Crystal, Space group, Case, Functional, Remark, Result, experimental value
MgZnI4, P2/m, "sheet, 2 layers", vdW-DF-C09, -, ionization energy 6.21 eV, -
AlB2-type ScB2, P6/mmm, -, DFT-PBEsol, -, volume 9.9 Å³ per atom, volume 10.08 Å³/atom (diffraction)
TlInS₂-II, #166, "V_{Tl}× defect, pure-element reservoirs, 28-atom supercell", DFT-PBE, doubtful: it includes the strain energy of another functional's geometry, formation energy 0.85 eV, -
FeNiB₂, #11, "(010) slab, d_slab = 4.5 Å", DFT-PBE, doubtful, work function 5.25 eV, -
monoclinic InSe, -, "sheet, 3-layer", HSE06@PBE, -, electron affinity 3.87 eV, "InSe (layered, R3m): electron affinity 4.45 eV (few layers)"
hexagonal GeSb₄Te₇, -, "Pb_{Sb} defect (site 1 of 2), 1 of 16 replaced", PET-OMAD-S (machine-learned potential), doubtful: it includes the strain energy of another functional's geometry, substitution energy -0.39 eV, -
KFeSe2, C2, -, DFT-PBEsol, -, largest spin moment on one atom 2.625 μB, "KFeSe2 (C2/c): ordered moment 3 μB (powder, for Fe, neutron diffraction)"
CaNiH3, R-3m, -, DFT (LDA), -, density of states within about 0.4 eV of the Fermi level 0.169 states/eV per atom, -
BiSbSe3, C2/m, "sheet, 2 layers", PBE+D3(BJ), -, ionization energy 5.38 eV, -
β-GaN, -, -, PBEsol+D3, -, computed band gap 1.84 eV, "band gap 3.3 eV (zincblende, 0 K)"
PdNiZn₂, #47, "(110) slab, d_slab = 4.3 Å", DFT-PBE, -, density of states within about 0.2 eV of the Fermi level 0.458 states/eV per atom, -
Ga₂AlP₃, #156, -, DFT (LDA), -, lattice constant a 3.827 Å; lattice constant c 9.372 Å; density 3.622 g/cm³; mean distance to the nearest neighbour 2.341 Å; shortest distance between two atoms 2.335 Å, -
modified-fluorite RuO₂, -, "(110) slab, d_slab = 6.8 Å", DFT-PBE, -, work function 4.82 eV, "RuO2 (P42/mnm): work function 5 eV (approximate, electrode)"
Ga₃Al₂AsSb₄, #44, "(100) slab, d_slab = 4.3 Å", DFT (LDA), -, ionization energy 5.02 eV, -
GaAl4Sb5, Imm2, "(100) surface, 4.4 Å film", SevenNet-l3i5 (machine-learned potential), -, surface energy 0.42 J/m², -
Li₂TaNbO₆, #148, "(112̄0) slab, d_slab = 10.3 Å", DFT (r2SCAN), -, electron affinity 3.63 eV, -
H4NBr, P-43m, "(110) surface, 8.4 Å film", DFT (r2SCAN), -, distance between the film's outermost nuclei 7.151 Å; shortest distance between two atoms 1.018 Å, -
CaCdC₂O₆, #148, -, DFT-PBEsol, -, density 3.823 g/cm³; mean distance to the nearest neighbour 1.500 Å; lattice constant a 4.986 Å; lattice constant c 16.49 Å; mean distance from Ca to its 6 nearest neighbours 2.342 Å; mean distance from Cd to its 6 nearest neighbours 2.305 Å, -
GeSiCSn, #160, -, DFT-PBEsol, -, density of states within about 0.2 eV of the Fermi level 0.056 states/eV per atom, -
HfTiC, #65, "(100) slab, d_slab = 10.6 Å", MACE-MPA-0 (machine-learned potential), -, surface energy 2.01 J/m², -
TiNbO₄, #119, "(100) slab, d_slab = 3.9 Å", DFT-PBE, -, surface energy 0.49 J/m², -
LiCuPb, #194, "(112̄0) slab, d_slab = 7.0 Å", DFT-PBE, -, density of states within about 0.2 eV of the Fermi level 0.413 states/eV per atom, -
Cd₂AsCl, #156, "(112̄0) slab, d_slab = 9.0 Å", DFT-PBE, -, ionization energy 5.15 eV, -
Y₂Se₃, #166, "sheet, 1 ML", HSE03, -, computed smallest direct gap 3.155 eV, -